Calculations on Nd2NiCoO6 (P21/c) with r2SCAN meta-GGA (remark: 4f moments left out) yield a magnetic moment per atom of 0.30 μ_B/atom. Calculations on B2NiW2 (Immm) with r2SCAN meta-GGA yield a calculated density of 14.54 g/cm^3, an energy relative to the most stable decomposition products of -36 meV atom⁻¹, a cohesive energy of 7.05 eV per atom and an electronic density of states at the Fermi level N(E_F) of 0.29 per eV per atom. Calculations on Bi3SbO7 (P-1) with r2SCAN meta-GGA yield a B_0 of 83 GPa. With r²SCAN+rVV10, we obtain for Bi5La9O5 (P4/n) a calculated bandgap of 0.00 eV. With the study of a defect in HSE06 (with r²SCAN's lattice and size correction), we obtain for iron substituting for gallium (Fe_{Ga}) in monoclinic gallium oxide a HSE06 donor charge transition level below the conduction band minimum of 3.72 eV, an acceptor transition level of the defect above the valence band maximum (HSE06) of 3.66 eV and a min(E_T − E_V, E_C − E_T) for the deepest defect level in HSE06 of 0.55 eV. Calculations on MgZn2-type Ni2U with r2SCAN meta-GGA yield a formation energy per atom of -0.23 eV per atom. When it is measured, the formation enthalpy is -113.7 kJ/mol, or -0.3927 eV/atom (295 K, solution calorimetry in liquid aluminium). With OFR2, we obtain for Fe3Si (Fm-3m) a volume per atom of 10.6 Å3/atom. In experiments on it, the volume is 11.24 Å³/atom (diffraction). Calculations on interstitial Br in In4Sn3O12 (P-1) with r²SCAN, against HSE06's band edges yield a donor transition level below the conduction band minimum of 0.30 eV, an acceptor ionization energy of 2.46 eV and a depth of the deepest CTL from the closest band edge of 1.29 eV. With optB86b-vdW, we obtain for a (101) slab of titanium tritelluride (P2_1/m) a surface energy σ of 0.30 J m⁻². Calculations on Ba2C3Cs2O9 (I2_13) with r²SCAN+rVV10 yield a magnetic moment per atom of 0.00 μ_B/atom. With r²SCANh, we obtain for Ag2GeHgTe4 (I-4) a magnetic moment per atom of 0.00 μ_B/atom. Calculations on the (112) surface of Pr2Ni2Sn (Immm) with r2SCAN meta-GGA (remark: on (112), next to Ni and Pr) yield a r2SCAN N2* dissociation barrier of 0.95 eV, a r2SCAN E_act for surface dissociation of N2 (gas-phase initial state) of 0.02 eV, a r2SCAN dissociative adsorption energy of N2 (adjacent fragments) of -1.96 eV and a N2 dissociation TS energy (r2SCAN) of -0.042 eV. With HSE06 hybrid DFT, we obtain for AgGaMg2Te4 (I-42m) a calculated minimum direct band gap of 2.18 eV. With r²SCAN+rVV10, we obtain for N4Sc2Zr3 (C2/m) a formation energy per atom of -1.90 eV per atom. With r²SCAN+rVV10, we obtain for InRhSb (Cmce) an elastic shear modulus of 52 GPa and a Young's modulus of 136 GPa. Calculations on HfSc3Si8 (Pmm2) with r2SCAN meta-GGA yield a formation energy per atom of -0.53 eV per atom. With r²SCAN+rVV10, we obtain for CaNa2Si4 (R-3m) a formation energy per atom of -0.18 eV per atom. Calculations on a (001) slab of InLa4Te3 (I4/mmm) with r2SCAN meta-GGA (remark: on the La2InTe side of (001), with the saddle 0.21 eV below the gas) yield a r2SCAN E_act for surface dissociation of H2O (gas-phase initial state) of 0.00 eV. Calculations on tribarium silicate (I4/mcm) with a fit to the RPA's screening (on r²SCAN's bands) yield a range-separation parameter of 1.38 Å⁻¹. Calculations on Ge2MnTi (Pbam) with r2SCAN meta-GGA yield a formation energy per atom of -0.40 eV per atom. With r2SCAN meta-GGA, we obtain for Ho2Ni2Si (C2/c) a volume per atom of 17.3 Å3/atom. Calculations on Li4O5W (I4) with r2SCAN meta-GGA yield a calculated density of 5.49 g/cm^3, an energy relative to the most stable decomposition products of 31 meV atom⁻¹ and a cohesive energy of 5.20 eV per atom. With r²SCAN+rVV10, we obtain for EuZn2Sn2 (P4/nmm) a calculated density of 7.44 g/cm^3, an energy relative to the most stable decomposition products of 25 meV atom⁻¹, a cohesive energy of 2.96 eV per atom and an electronic density of states at the Fermi level N(E_F) of 0.20 per eV per atom. With r²SCAN+U+rVV10, we obtain for sodium hexachloromolybdate(III) (P-31c) (remark: the magnetic order is undecided) a max. atomic moment of 2.17 μ_B, a net magnetization of 0.14 T and a magnetic energy difference ΔE = E_other − E_FM (lowest-energy other order) of 0.0 meV per magnetic atom.